Computed values

Fr2NiF6 [Fm-3m], +1.5% biaxial strain in the (001) plane, other dimensions held | HSE06 | theoretical minimum direct band gap: 4.592 eV
SrSc2S4 [I422], on the lattice of SrAl2S4 | MVS | theoretical minimum direct band gap: 1.985 eV
orthorhombic MgSnHfO$_4$ [Imma] | r2SCAN | theoretical minimum direct band gap: 1.875 eV
tetragonal STO [I4/m], +2% equibiaxial strain in (001), other strain components zero | PBEsol | theoretical minimum direct band gap: 3.040 eV [experimental value: unstrained SrTiO3 (cubic perovskite): smallest direct gap 3.75 eV (298 K, Gamma-Gamma)]
chalcopyrite lithium aluminum telluride, using the LiGaTe$_2$ cell parameters | HSE06@PBE | theoretical minimum direct band gap: 2.972 eV
tetragonal Ca$_2$ScTaO$_6$ [P4/mmm] | r2SCAN | theoretical minimum direct band gap: 2.391 eV
monoclinic TFE [P2$_1$/c] | GW (G0W0 from r2SCAN) | theoretical minimum direct band gap: 8.850 eV
ScB3N4 [P-43m] | r2SCAN0 | theoretical minimum direct band gap: 5.826 eV
trigonal GaAl$_5$As$_4$Sb$_2$ [P3m1], shear strain of +1.8% between the [0001] and [1$\bar{1}$00] directions | HSEsol | theoretical minimum direct band gap: 0.539 eV
Ne [Fm-3m] | LDA+SOC | theoretical minimum direct band gap: 11.50 eV [experimental value: Ne (Fm-3m): band gap 21.58 eV (at an unstated temperature, by optical transmission, on a film)]
monoclinic ordered MgAl$_{1.5}$Ga$_{0.5}$Te$_4$ [C2] | PBEsol0 | theoretical minimum direct band gap: 3.283 eV
monoclinic ZrTi$_2$GeO$_8$ [Cm], under 5 GPa | r2SCAN | theoretical minimum direct band gap: 3.417 eV